PET-OMat-S (machine-learned potential) predicts that a 2D sheet of TiSTe (uniaxially strained by +1% along a shortest lattice vector) has a strain energy of 0.473 meV/atom and an in-plane uniaxial stress (+ tensile, − compressive) of 0.425 N/m.
In experiments on LuAuSn (F-43m) at ambient pressure, the volume is 23.58 Å³/atom (diffraction). WC predicts that LuAuSn in P6₃mc (at p = 1.5 GPa) has a volume per atom of 21.9 A^3/atom.